formula, symmetry, case, functional, result, experiment
NbYO₄, Cmmm, at 2.5 GPa, PBEsol, CBM effective mass 0.82 m0, -
Sn₃Si₅C₄Ge₄, P3m1, at 5 GPa, r²SCAN, density of electronic states g(E) within roughly 0.4 eV on either side of the Fermi level 0.136 states/eV per atom, -
antiperovskite ZnFe₃C, -, -, PBEsol, density of electronic states g(E) within roughly 0.2 eV on either side of the Fermi level 0.691 states/eV per atom; spin polarisation near the Fermi level -70.72 %; max. atomic spin moment ms 1.417 μ_B; intraband plasma frequency ωp (isotropic average) 2.719 eV; direction-averaged ρλ 14.21 10⁻¹⁶ Ω m², -
AgK₂SbF₆, Fm3̄m, -, r²SCAN, volume 18.6 Å³/atom, -
4H-Ge, -, -, GFN1-xTB (tight binding), volume 24.4 Å³/atom, Ge (Fd-3m): volume 22.63 Å³/atom (diffraction)
NiCu, R3̄m, on the lattice of PdNi, rVV10, magnetic moment 0.09 μ_B/atom, -
GaYBa₂Te₅, Cmc2₁, "-3.6% uniaxial strain along [001], other dimensions held", HSE06@PBE, theoretical band gap 0.85 eV, "unstrained GaYBa2Te5 (Cmc21): band gap 1.08 eV (powder, diffuse reflectance)"
MoZrP, P6̄2m, -, PBEsol, unit-cell edge length a 6.881 Å; unit-cell edge length c 3.416 Å; density 7.756 g cm⁻³; average nearest-neighbor distance 2.564 Å, -